DFT results

* TaRu3 in Pm-3m, at the lattice parameters of TaCo3: PBEsol density of states within about 0.2 eV of the Fermi level 0.831 states/eV per atom, mean Fermi velocity 6.274 10⁵ m/s
* C15 ZrW2, +2.4% strain along [111], no Poisson relaxation: PBEsol computed band gap 0.00 eV; vs experimental value: unstrained ZrW2 (Fd-3m): band gap 0 eV (a metal, no gap)
* Zr3InN4 in Pm-3m: PBE (remark: without LO-TO splitting) top optical phonon 438 cm-1
* Zn6S3SeTe2 in Pmm2: PBEsol lattice constant a 4.004 Å, lattice constant b 4.005 Å, lattice constant c 16.81 Å, density 5.066 g/cm³, mean distance to the nearest neighbour 2.411 Å
* Bi2Se2Te, isolated sheet: PBEsol computed smallest direct gap 1.326 eV
* RuCo3GeSi3 in R3, -0.75% isotropic strain within the (0001) plane: PET-OMat-S (machine-learned potential) energy relative to the unstrained cell 1.466 meV/atom, mean in-plane stress, positive in tension -2.660 GPa
* CsCu2Br3 in Cmcm: PBE0+D4 computed band gap 4.06 eV; vs experimental value: optical gap 3.89 eV (powder, photoluminescence excitation peak at room temperature)
* CoCu in Pmm2, +0.75% biaxial strain in the (001) plane: PBEsol density of states within about 0.2 eV of the Fermi level 1.090 states/eV per atom, spin polarisation near the Fermi level -68.40 %, largest spin moment on one atom 1.608 μB, energy relative to the unstrained cell 1.036 meV/atom, mean in-plane stress, positive in tension 2.552 GPa
* MgCdS2 in P3m1: HSE06@PBE computed smallest direct gap 2.798 eV
* Sc2InGaS6 in Cm, +2% isotropic strain within the (001) plane: PBEsol lattice constant a 13.34 Å, lattice constant b 3.820 Å, lattice constant c 8.952 Å, density 3.591 g/cm³, mean distance to the nearest neighbour 2.399 Å, shortest distance from In to its first shell of neighbours 2.440 Å
* sulvanite Cu3NbS4 in P-43m, +2% strain along [001], no Poisson relaxation: LDA mean electron mass 1.17 m_e
* Al4PAs2Sb in Pm: PBE lowest optical phonon at the zone centre (negative if imaginary) 69.06 cm⁻¹